| formula | space group | case | expt. | theory | remark | result |
|---|---|---|---|---|---|---|
| CrHfAs2 | P-3m1 | under biaxial strain of +1% in the (0001) plane | - | HSE06 | - | density of states within about 0.4 eV of the Fermi energy 0.346 states/eV per atom; highest spin magnetic moment among all atomic sites 3.414 μB; strain energy per atom 2.190 meV per atom; mean in-plane stress (negative in compression) 1.857 GPa |
| Pt3In2S2 | R-3m | - | - | r2SCAN+D3(BJ) | - | cell volume per atom 18.9 Å³/atom |
| YPt5 | F-43m | with the lattice vectors of YAu5 | - | r2SCAN | - | mean nearest-neighbor separation 2.889 angstrom; average Pt-site bond length (first coordination sphere) 2.946 angstrom |
| KNa3Te2 | P-4m2 | - | - | r2SCAN | - | average lattice thermal conductivity at 300 K 0.929 W/(m K); κL perpendicular to c at 300 K 0.979 W/(m K); κph ∥ c at 300 K 0.830 W/(m K); Tr(κL)/3 at 300 K with zero isotopic mass variance 0.932 W/(m K) |
| BeCdSeTe | Pmm2 | under biaxial strain of +1.5% in the (100) plane | - | HISS | without LO-TO splitting | maximum zone-center phonon frequency (no LO-TO splitting) 469 cm-1 |
| AlCoRuNi | Pmmm | - | - | r2SCAN | doubtful | cell volume per atom 12.3 Å³/atom |
| Cs2AgAs | Cmcm | +4.5% (001) biaxial strain, out-of-plane dimension fixed | - | HISS+SOC | - | calculated minimum direct band gap 1.632 eV |
| antiperovskite Sr3NSb | - | - | optical gap = 1.15 eV (at an unstated temperature, by diffuse reflectance, on a powder) | MGGAC | - | calculated band gap Eg 0.80 eV |